| Compound | Space group | System | Method | Remark | Result | measured |
|---|---|---|---|---|---|---|
| MgNb | No. 11 | - | DFT (r2SCAN) | - | average volume per atom 20.5 Å3/atom | - |
| Ag6O(SeO3)2 | No. 166 | - | hybrid DFT (HSE06) | - | average volume per atom 16.3 Å3/atom | - |
| FeGa2Sn | P4/nmm | - | DFT (r2SCAN) | the magnetic order is undecided | maximum local magnetic moment 2.70 μ_B; saturation magnetic polarisation Js 0.39 T; spin polarization ratio at the Fermi energy (absolute value) 0.00 %; FM stabilisation energy against the most favourable competing order 1 meV per magnetic atom | - |
| Nd2Pd3Sb4 | Pmma | - | r2SCAN+rVV10 | - | D_calc 8.71 g cm⁻³; decomposition energy ΔEd (compound minus competing phases) 37 meV/atom; DOS at EF 0.39 per eV per atom | - |
| MgZnS2 | I-42d | (101) surface | r2SCAN+rVV10 | - | surface energy per unit area 0.92 J/m² | - |
| Sr2InAlO5 | No. 14 | - | DFT (r2SCAN) | - | average volume per atom 14.0 Å3/atom | - |
| YCr2As3 | No. 194 | - | r2SCAN+rVV10 | - | D_calc 6.12 g cm⁻³; decomposition energy ΔEd (compound minus competing phases) 63 meV/atom; cohesive energy 4.32 eV per atom; DOS at EF 0.13 per eV per atom | - |
| NiPdGe | No. 62 | - | DFT (r2SCAN) | - | bulk modulus K 178 GPa | - |
| NbGa3B2 | Pm | - | DFT (r2SCAN) | - | theoretical bandgap 0.00 eV | - |
| ZrTiO3 | P21 | - | r2SCAN+U | - | D_calc 5.69 g cm⁻³; decomposition energy ΔEd (compound minus competing phases) 63 meV/atom | - |
| Nb4CrC4 | No. 87 | - | DFT-PBEsol | - | D_calc 7.60 g cm⁻³; decomposition energy ΔEd (compound minus competing phases) 79 meV/atom; DOS at EF 0.37 per eV per atom | - |
| ordered Fe3Ge0.5Si0.5 | No. 123 | - | DFT (r2SCAN) | - | D_calc 7.77 g cm⁻³; decomposition energy ΔEd (compound minus competing phases) 40 meV/atom; cohesive energy 4.67 eV per atom; DOS at EF 0.72 per eV per atom | - |
| AgCo2InTe6 | No. 4 | - | r2SCAN+rVV10 | the magnetic order is undecided | net magnetic moment μ 0.20 μB/atom | - |
| YZrIrO6 | No. 2 | - | DFT (r2SCAN) | - | D_calc 6.82 g cm⁻³; decomposition energy ΔEd (compound minus competing phases) 83 meV/atom; cohesive energy 6.36 eV per atom; DOS at EF 0.17 per eV per atom | - |
| ZrZnBi2 | No. 59 | - | r2SCAN+rVV10 | - | D_calc 10.00 g cm⁻³; decomposition energy ΔEd (compound minus competing phases) 46 meV/atom; cohesive energy 3.45 eV per atom; DOS at EF 0.45 per eV per atom | - |
| NiTiTe4 | No. 13 | - | r2SCAN+rVV10 | - | E_f -0.47 eV per atom | - |
| CuCoIn2Se5 | No. 1 | - | r2SCAN+rVV10 | the magnetic order is undecided | net magnetic moment μ 0.01 μB/atom | - |
| V3Tc2C3 | I4/mmm | - | DFT (r2SCAN) | - | shear modulus G 184 GPa; elastic modulus 460 GPa | - |
| NaYCoWO6 | No. 4 | - | r2SCAN+U | - | E_f -2.54 eV per atom | - |
| Zn3Sb2P4 | No. 2 | - | r2SCAN+rVV10 | - | average volume per atom 22.9 Å3/atom | - |
| FeGeF7 | No. 74 | - | r2SCAN+U+rVV10 | - | average volume per atom 13.0 Å3/atom | - |
| Mn2Pd2Al | No. 139 | (105) surface | DFT (r2SCAN) | - | electron work function 4.42 eV | - |
| NbBO4 | I41/a | - | DFT (r2SCAN) | - | bulk modulus K 297 GPa | - |
| alpha-KNO3 | Pnma | (011) surface | r2SCAN+rVV10 | - | surface energy per unit area 0.24 J/m² | - |
| LaBi2ScO6 | P21 | - | r2SCAN+rVV10 | - | E_f -2.59 eV per atom | - |
| type-I clathrate Ba4Si23 | - | - | DFT (r2SCAN) | - | average volume per atom 20.5 Å3/atom | - |
| Y2Ti2O7 | No. 4 | - | DFT (r2SCAN) | - | E_f -3.65 eV per atom | Y2Ti2O7 (Fd-3m): formation enthalpy -3.65 eV/atom (powder, 298.15 K, oxide melt solution calorimetry) |
| orthorhombic MnP | No. 62 | - | r2SCAN+rVV10 | - | average volume per atom 12.2 Å3/atom | volume 12.34 Å³/atom (diffraction) |
| ThVO4 | No. 141 | - | DFT (r2SCAN) | - | shear modulus G 41 GPa; elastic modulus 113 GPa | - |
| Mg3N2 | No. 12 | - | DFT (r2SCAN) | - | E_f -0.81 eV per atom | Mg3N2 (Ia-3): formation enthalpy -110.7 kcal/mol (from heat of explosion of lead azide-metal powder mixtures, explosion calorimetry) |
| Y2PtSe4 | No. 14 | - | r2SCAN+rVV10 | - | average volume per atom 24.5 Å3/atom | - |
| Mg3NTe2 | No. 8 | - | r2SCAN+rVV10 | - | theoretical bandgap 0.31 eV | - |